Simulation summary

According to DFT (r2SCAN), Na2C3O2 (C2/c) has a shear modulus of 16.7 GPa, a Young's modulus of 43.6 GPa, a Poisson ratio of 0.31, a density of 2.03 g/cm³, a hydrostatic bulk modulus of 34.8 GPa and a universal anisotropy index of 1.2.
In experiments on NbCo2 (Fd-3m), the Young's modulus is 290 GPa (nanoindentation). At the DFT (r2SCAN) level, C15 NbCo2 (Fd-3m) shows a shear modulus of 87.8 GPa, a Young's modulus of 231 GPa, a Poisson ratio of 0.32, a density of 8.99 g/cm³, a hydrostatic bulk modulus of 211 GPa and a universal anisotropy index of 0.77.
According to r2SCAN+rVV10, InAsSe3 (C2/m) has a shear modulus of 6.9 GPa, a Young's modulus of 18.6 GPa, a Poisson ratio of 0.35, a density of 4.83 g/cm³, a hydrostatic bulk modulus of 16.3 GPa and a universal anisotropy index of 34.
According to DFT (r2SCAN), orthorhombic Ba2In2O5 (Pmm2) has a shear modulus of 49.3 GPa, a Young's modulus of 128 GPa, a Poisson ratio of 0.30, a density of 6.42 g/cm³, a hydrostatic bulk modulus of 107 GPa and a universal anisotropy index of 0.14.
At the DFT (r2SCAN) level, hexagonal HfTi2B6 (P6/mmm) shows a shear modulus of 258 GPa, a Young's modulus of 579 GPa, a Poisson ratio of 0.12, a density of 6.94 g/cm³, a hydrostatic bulk modulus of 255 GPa and a universal anisotropy index of 0.14.
According to r2SCAN+rVV10, trigonal ordered Hg0.8Cd0.2Se (P3m1) has a shear modulus of 12.4 GPa, a Young's modulus of 34.5 GPa, a Poisson ratio of 0.39, a density of 7.52 g/cm³, a hydrostatic bulk modulus of 53.1 GPa and a universal anisotropy index of 0.36.
In experiments on Be4B (P4/nmm), the shear modulus is 135 GPa (ceramic, contains BeO and BeB2 impurities, some porosity), the Poisson's ratio is 0.094 (ceramic, 1.5% voids), the density is 1.94 g/cm³ (tetragonal, theoretical density) and the bulk modulus is 123 GPa (298 K, adiabatic). According to DFT (r2SCAN), tetragonal Be4B (P4/nmm) has a shear modulus of 160 GPa, a Young's modulus of 348 GPa, a Poisson ratio of 0.09, a density of 1.98 g/cm³, a hydrostatic bulk modulus of 141 GPa and a universal anisotropy index of 0.21.
At the r2SCAN+rVV10 level, monoclinic C5H4O2N2 (P2_1/m) shows a shear modulus of 12.1 GPa, a Young's modulus of 30.6 GPa, a Poisson ratio of 0.27, a density of 1.69 g/cm³, a hydrostatic bulk modulus of 15.9 GPa and a universal anisotropy index of 14.